ε-iron monosilicide, Ir$_\text{Si}$ defect, Ir doping level: 12.5% by r²SCAN => unit-cell parameter a 4.524 Å, mean distance between the dopant and its 13 nearest neighbours 2.606 Å, ΔV$_{atom}$/V$_{atom}$ 8.442 %
Ni$_{2}$PtPdGe$_{2}$ [P4mm], Cu$_\text{Pd}$ defect, 1 of 4 replaced by GGA-PBEsol => substitution energy 1.30 eV
AuAg$_{2}$K$_{3}$As$_{2}$ [C2/m] by HSE => average distance d$_{avg}$ from Au to the 2 nearest atoms 2.509 Å, average distance d$_{avg}$ from Ag to the 2 nearest atoms 2.555 Å
Heusler NbCo2Al [Fm-3m], Mg substituting for Co, 25% Mg by GGA-PBEsol => density of states N(E) averaged over approximately E$_{F}$ ± 0.4 eV 0.639 states/eV per atom, spin polarization near E$_{F}$ -15.42 %, cell spin magnetic moment 1.668 μB, largest single-site spin moment (m$_{max}$) 0.978 μB
SiSn [I2$_{1}$3] by r²SCAN => volume per atom 24.6 Å^3/atom
SnSrNa$_{2}$Cl$_{6}$ [R3], Zn$_\text{Na}$ defect (site 1 of 2), 1 of 8 replaced by PBEsol+SOC => cell spin magnetic moment 0.999 μB, largest single-site spin moment (m$_{max}$) 0.384 μB, largest absolute orbital contribution to an atom's magnetic moment 0.000 μB
Au$_{3}$BaSi [I4mm], Pt$_\text{Au}$ defect (9-fold site), 1 of 15 replaced by GGA-PBEsol => density of states N(E) averaged over approximately E$_{F}$ ± 0.4 eV 0.416 states/eV per atom
InRh$_{2}$Mg [Fm$\bar{3}$m] by GGA-PBEsol => volume per atom 15.4 Å^3/atom
CuSr [Pnma], B$_\text{i}^{0}$ defect, simulation box of 32 atoms by BEEF-vdW => density of states N(E) averaged over approximately E$_{F}$ ± 0.4 eV 0.582 states/eV per atom
Sc$_{5}$Sb$_{4}$S(100) surface [I4/mmm], 8.1 Å thin film by PET-MAD-S 1.6 (machine-learned potential) => surface energy 1.04 J m⁻²
MgBeSe2 [Cm], (010) surface, 7.7 Å film by HISS => conduction band minimum below the vacuum level 2.68 eV
Ga$_{7}$InP$_{2}$As$_{6}$ [Cmm2], Bi$_\text{As}$ defect (site 3 of 3), 1 of 12 replaced by HLE17 => theoretical largest gap near E$_{F}$ 0.352 eV, theoretical occupied-unoccupied gap 0.352 eV
Pd3NiSb8 [R-3], neutral C interstitial, 24-atom cell by GGA-PBEsol => density of states N(E) averaged over approximately E$_{F}$ ± 0.4 eV 0.382 states/eV per atom
double perovskite NiMnIn$_{2}$O$_{6}$ by HSEsol => largest single-site spin moment (m$_{max}$) 2.825 μB [lab value: ordered moment 3 μB (for Mn, 1.5 K, neutron powder diffraction)]
clinoenstatite-type magnesium metagermanate, P$_\text{O}$ defect (site 2 of 3), 1 of 24 replaced by GGA-PBEsol => cell spin magnetic moment 1 μB, largest single-site spin moment (m$_{max}$) 0.346 μB
Hf2Pt3Pd, (110) film, about 7 Å thick, with Ni for the outermost Pd by GGA-PBEsol => density of states N(E) averaged over approximately E$_{F}$ ± 0.2 eV 0.575 states/eV per atom
AuNi$_{2}$PtSc$_{4}$(11$\bar{2}$0) surface [R$\bar{3}$m], 4.6 Å thin film by HSE (remark: doubtful) => density of states N(E) averaged over approximately E$_{F}$ ± 0.2 eV 0.686 states/eV per atom
InMnV$_{6}$ [Pm$\bar{3}$], Cu$_\text{Mn}$ defect, 1 of 4 replaced by r²SCAN => substitution energy 0.11 eV
AlPt$_{4}$La$_{2}$Si$_{3}$ [C222] by HISS => density of states N(E) averaged over approximately E$_{F}$ ± 0.4 eV 0.411 states/eV per atom
InPtMg(100) surface [I4mm], 8.7 Å thin film by r²SCAN => average nearest-neighbor distance 2.703 Å, slab thickness d between the centres of the outermost atoms 7.073 Å, smallest interatomic separation 2.652 Å
AgIr$_{2}$Mg$_{3}$, (110) thin film, ca. 11 Å thick, in the ordered crystal's own setting, outermost Ag sites occupied by Pd by r²SCAN => workfunction 4.34 eV
Cd3Se2Te [Cc], (010) surface, 7.6 Å film by r²SCAN => surface energy 0.28 J m⁻²
CuTiSb [I4/mmm] by PET-OMAD-S (machine-learned potential) (remark: without LO-TO splitting) => maximum zone-center phonon frequency (no LO-TO splitting) 265 cm^-1
Ru8GeSi7 [P4/mmm] by rev-vdW-DF2 => ΔE$_{f}$ -0.45 eV per atom